Pt3Zn3SnSb (Pmm2, #25); PBEsol; atomic volume: 17 Å³ per atom
ordered Ge0.5Si2.5N4 (I-4, #82), -3% biaxial strain in the (001) plane; PBE; lattice strain perpendicular to the (001) planes: 3.280 %
MgCo2 (P6_3/mmc, #194), spins alternating (11-20) planes; LDA (remark: doubtful); DOS near EF (about ±0.4 eV): 1.308 states/eV per atom
theta-Al2O3 (C2/m); PBEsol; calculated band gap: 4.5 eV [experiment: band gap = 7.4 eV (θ)]
NbSnS2Se2 (P-6m2), at 6 GPa; PBE+D3(BJ); lattice parameter along the a axis: 3.432 Å; c lattice constant: 11.40 Å; mass density: 6.193 g/cm³; average nearest-neighbor distance: 2.572 Å; Sn-site bond length averaged over the 6 nearest neighbours: 2.567 Å
HfZr3S8 (I-42m); AM05 (remark: doubtful: it includes the strain energy of another functional's geometry); E_form: -1.4 eV/atom
ordered W0.75Mo0.25O2 (P-6m2, #187); rVV10; calculated band gap: 0.2 eV
CsMn2P2 (I4/mmm, #139), spins alternating (110) planes; LDA (remark: doubtful: it includes the strain energy of another functional's geometry); ΔE vs. FM start: 173.6 meV per Mn atom
CaCl2 (P4_2/mnm, #136), at 1.5 GPa; PBEsol; hole eff. mass (directional harmonic avg.): 1.999 m0
wurtzite GaAs (P6_3mc, #186), -0.75% uniaxial strain along [11-20]; r²SCAN; hole eff. mass (directional harmonic avg.): 0.147 m0; strain energy: 0.513 meV/atom; stress along the uniaxial loading direction (positive for tension): -0.948 GPa [experiment: unstrained GaAs (F-43m): hole mass = 0.5 m_e (averaged)]
ordered WSe0.25Te1.75 (P3m1, #156); HSE06; calculated band gap: 0.8 eV
YScInN3 (I4mm); PBE (remark: without LO-TO splitting); highest Γ-point phonon frequency: 561 1/cm
BAl3N4 (P3m1, #156); r²SCAN; effective mass of electrons: 0.35 m0
Na2MgF4 (I4/mmm, #139); PET-MAD-S 1.6 (machine-learned potential); c44: 27.29 GPa; Hill-averaged Poisson ratio: 0.262; longitudinal wave velocity of the polycrystalline aggregate: 6.218 km s⁻¹; transverse acoustic velocity vT in polycrystalline form: 3.530 km s⁻¹; Debye temperature from elastic constants: 504.8 K
MnZn (Pm-3m, #221); PBE; DOS near EF (about ±0.2 eV): 0.501 states/eV per atom; average electron speed at the Fermi level: 3.172 10⁵ m/s; spin polarization around the Fermi energy: -32.74 %; largest local magnetic moment (spin contribution): 2.822 μB [experiment: Mn0.50Zn0.50 (alloy, β1, CsCl type, Pm-3m): ordered moment = 3.4 μB (for Mn, canted, total Mn moment, neutron diffraction)]
YScGa4N6 (Cm); r²SCAN (remark: doubtful: it includes the strain energy of another functional's geometry); E_form: -1.0 eV/atom
MgZnSi2As4 (I-4, #82), -2.4% uniaxial strain along [110]; PW91 (remark: doubtful); effective mass of electrons: 0.18 m0
Ru5Rh (P-3m1, #164), +2.4% biaxial strain in the (0001) plane, other dimensions held; AM05; calculated band gap: 0.0 eV
GeIn3SbSe7 (P3m1, #156), -0.75% biaxial strain in the (0001) plane; rVV10 (remark: doubtful: the gap is so narrow that the bands may be crossed or inverted); calculated band gap: 0.1 eV
ordered In0.5Al0.5N (P3m1, #156), +1% biaxial strain in the (0001) plane; AM05; effective mass of electrons: 0.14 m0
Ti4FeS8 (F-43m); PET-OMat-S (machine-learned potential); E_form: -1.2 eV/atom
t-ZrO2; HSE06; calculated lowest direct band-gap energy E_dir: 5.823 eV [experiment: ZrO2 (tetragonal, P42/nmc): smallest direct gap = 5.87 eV (film, nanostructure, 5 nm layers in Al2O3 nanolaminate, Al2O3 absorption subtracted, optical transmission and reflection)]
MoSe2, sheet, +1% biaxial strain in its plane; MACE-MPA-0+D3(BJ) (machine-learned potential) (remark: without LO-TO splitting); highest Γ-point phonon frequency: 336 1/cm
PbGe3 (P3m1, #156), on the lattice of SnGe3; LDA (remark: without LO-TO splitting); highest Γ-point phonon frequency: 279 1/cm
NbAs (I41md), +1.2% uniaxial strain along [001]; PW91; calculated band gap: 0.0 eV [experiment: unstrained NbAs (I41md): band gap = 0 eV (metallic, no gap)]
MoN (P63/mmc), -2% biaxial strain in the (0001) plane; PBE; DOS near EF (about ±0.2 eV): 0.384 states/eV per atom; strain energy: 19.37 meV/atom; mean in-plane stress (negative in compression): -15.48 GPa
La4CuAlO8 (C2/m), -2.4% biaxial strain in the (010) plane; MACE-MPA-0 (machine-learned potential); atomic volume: 13 Å³ per atom
BaCa2Ti3O9 (Cmmm); PBEsol; lattice parameter along the a axis: 5.520 Å; cell length b: 16.48 Å; c lattice constant: 3.893 Å; mass density: 4.736 g/cm³; average nearest-neighbor distance: 2.086 Å; shortest Ti–neighbor distance in the first coordination shell: 1.920 Å
NaCrN2 (I-42d, #122), +1.6% biaxial strain in the (001) plane; PBE; calculated band gap: 0.0 eV
InTe (R3m, #160), +2.4% biaxial strain in the (0001) plane; PBE+D3(BJ); lattice parameter along the a axis: 4.412 Å; c lattice constant: 25.45 Å; mass density: 5.630 g/cm³; average nearest-neighbor distance: 2.831 Å; shortest Te–neighbor distance in the first coordination shell: 2.874 Å; longest Te bond length in the first coordination shell: 2.878 Å [experiment: unstrained InTe (tetragonal, I4/mcm): density = 6.29 g/cm³]
SnReS4, ultrathin sheet; PBEsol; vacuum work function: 5.5 eV
TiMoN2 (P-3m1, #164); PBEsol (remark: doubtful); average electron speed at the Fermi level: 3.520 10⁵ m/s